According to MACE-MPA-0+D3(BJ) (machine-learned potential), Zn4Mg2SSe5 [P3m1, trigonal] (+1.6% equibiaxial strain in (0001)) has a V/N of 24 A^3/atom.
At the PBEsol level, monoclinic WO3 [P21/c] (+1.6% biaxial strain in the (001) plane) shows a V/N of 14 A^3/atom. In experiments on unstrained WO3 (P21/c), the volume is 13.22 Å³/atom (diffraction).
At the LDA level, titanium monophosphide [Fm-3m, cubic] shows a V/N of 15 A^3/atom.
At the GFN1-xTB (tight binding) level, SnSi2 [I4/mmm] shows a V/N of 17 A^3/atom.
At the PBEsol level, CrHfN2 [P-6m2, hexagonal] shows a V/N of 10 A^3/atom.
According to LDA, MoTiSi2 [Pmm2, orthorhombic] (+1.5% equibiaxial strain in (001)) has a V/N of 14 A^3/atom.
At the PET-OMat-S (machine-learned potential) level, NiIrRuCu [F-43m, cubic] shows a V/N of 13 A^3/atom.
At the SevenNet-l3i5+D3(BJ) (machine-learned potential) level, Cu2InGaO4 [P-3m1] shows a V/N of 12 A^3/atom.